| Crystal | Symmetry | Case | experiment | Functional | V/N [Å^3/atom] |
|---|---|---|---|---|---|
| Pd<sub>4</sub>Ni<sub>3</sub> | R-3m | +1% equibiaxial strain in (0001) | - | DFT (PBEsol) | 13.2 |
| Ag<sub>2</sub>InGaO<sub>4</sub> | C2/m | - | - | r2SCAN meta-GGA | 13.3 |
| Sr<sub>2</sub>ZnWO<sub>6</sub> | P2<sub>1</sub>/c | uniaxial strain ε = +1.5% along [010] | unstrained Sr2ZnWO6 (P21/c): volume 12.52 Å³/atom (diffraction) | PET-MAD-S 1.6 (machine-learned potential) | 12.6 |
| 3R-MoSe<sub>2</sub> | - | -1% equibiaxial strain in (0001) | - | PBE+D3(BJ) | 19.4 |
| Fe3PdN | Pm-3m | - | - | DFT (PBE) | 11.5 |
| TiMo<sub>7</sub> | C2/m | - | - | EAM (force field) | 15.8 |
| AuAgIn<sub>6</sub> | R-3m | - | - | DFT (PBE) | 26.1 |
| NaLaSn2O6 | Fm-3m | at 10 GPa | - | DFT (PBE) | 12.8 |
| body-centered cubic K | - | - | volume 71.77 Å³/atom (66 K, diffraction) | r2SCAN meta-GGA | 76.4 |
| Ga<sub>2</sub>O<sub>3</sub> | R-3 | uniaxial strain ε = -2.4% along [0001] | unstrained Ga2O3 (C2/m): volume 10.44 Å³/atom (273 K, diffraction) | GFN1-xTB (tight binding) | 10.6 |
| Al<sub>2</sub>AsSb | Cm | +1.6% equibiaxial strain in (100) | - | DFT (PBEsol) | 26.6 |
| GaAl<sub>5</sub>N<sub>6</sub> | P31m | - | - | DFT (PBE) | 10.8 |
| AuInSSe | R3m | at 4 GPa | - | PET-MAD-S 1.6 (machine-learned potential) | 20.1 |
| MoSSe | P3m1 | - | - | PBE+D3(BJ) | 18.4 |
| W<sub>4</sub>C<sub>3</sub>Si<sub>5</sub> | Cm | - | - | DFT (PBE) | 12.4 |
| MnFeB<sub>8</sub> | P2/m | - | - | DFT (PBE) | 7.2 |